First-principles data

rVV10 run on Sn2Re2STe7 in P3m1 finished: calculated bandgap = 0.00 eV
HSE run on CuS2O7 in P-1 finished: calculated bandgap = 4.01 eV
HSE run on α-MnMoO4-type CrVO4 in C2/m, at 4.5 GPa finished: calculated bandgap = 3.19 eV [expt.: CrVO4 (phase II) at ambient pressure: band gap 2.6 eV]
DD-PBE0 run on KTlO in C2/m finished: calculated bandgap = 2.19 eV
AM05 run on SnSi7C2 in Imm2 finished: calculated bandgap = 0.00 eV
PBEsol+DMFT run on cobalt nickel germanide CoNi3Ge2 in P4mm finished: calculated bandgap = 0.00 eV
B1WC run on Ba2SrCaP2O in Cmcm finished: calculated bandgap = 1.36 eV
HSE run on TiVO3 in Pm-3m (remark: not the ground state) finished: calculated bandgap = 0.00 eV
HSE run on PdPt3In4 intermetallic in Im-3m finished: calculated bandgap = 0.00 eV
evGW@r²SCAN run on AgAu3Ga4O8 in R-3m, on the lattice of AgAu3In4O8 finished: calculated bandgap = 1.25 eV
HSE run on strontium cobalt copper phosphide Sr2CoCuP2 in P-6m2 finished: calculated bandgap = 0.00 eV
GGA-PBEsol run on sodium silver aluminum fluoride NaAg2AlF6 in Fm-3m finished: calculated bandgap = 2.04 eV
HSE12s run on strontium osmium bismuth oxide Sr2OsBiO6 in R-3 finished: calculated bandgap = 1.99 eV
GW (G₀W₀@HSE06) run on Ti2SnPtS8 in P3m1, -0.8% biaxial strain in the (0001) plane finished: calculated bandgap = 1.06 eV
HSE run on In2SnSTe2 in P3m1, keeping the In2GeSTe2 lattice finished: calculated bandgap = 0.00 eV
HSE run on MgZn4STe4 in I-4m2, +4.5% uniaxial strain along [110] finished: calculated bandgap = 2.10 eV
r²SCAN+D3(BJ) run on PSe2 in C2 finished: calculated bandgap = 1.40 eV
GW (G₀W₀@HSE06) run on InGeS3 in C2/m finished: calculated bandgap = 2.04 eV
HSE06+D3(BJ) run on C2Br6Se in P21/m, under 3 GPa finished: calculated bandgap = 1.52 eV
HSE run on MnSn2O2Cl2 in C2/m, 120° spiral magnetic order finished: calculated bandgap = 3.27 eV
r²SCAN run on Na3Ba3Sb2Bi in P-62m, +2.4% shear strain between [11-20] and [0001] finished: calculated bandgap = 1.13 eV
HSE run on Cu2In2S3Te in C2, under 4 GPa finished: calculated bandgap = 1.31 eV
DD-PBE0 run on zircon-type LuVO4 in I41/amd, +1% uniaxial strain along [110], other dimensions held finished: calculated bandgap = 4.95 eV [expt.: unstrained LuVO4 (I41/amd): band gap 3.76 eV (optical absorption)]
r²SCAN run on lutetium iridium iron boride LuIrFeB2 in I-4m2 finished: calculated bandgap = 0.00 eV
HSE run on TiNb in Pmm2 (remark: doubtful: it relaxed to a cell whose proportions differ from the given one's by over 8%) finished: calculated bandgap = 0.00 eV
GGA-PBEsol run on Be3Zn4S5Se2 in R3m finished: calculated bandgap = 2.61 eV
HSE run on vacancy-ordered double perovskite Rb2PtCl6 in Fm-3m finished: calculated bandgap = 3.28 eV
optB88-vdW run on TaAu5 in P4/mmm, +1.5% uniaxial strain along [100] finished: calculated bandgap = 0.00 eV
HSE03 run on cadmium nitride Cd2N in Pbcn finished: calculated bandgap = 0.00 eV
MN12-SX run on MgY2SiO6 in R-3 finished: calculated bandgap = 7.20 eV
HSE run on Mn2N (dimanganese nitride) in Pbcn, without spin polarization finished: calculated bandgap = 0.00 eV
BEEF-vdW run on V2TeSe6 in P-31m, keeping the Sn2TeSe6 lattice finished: calculated bandgap = 0.00 eV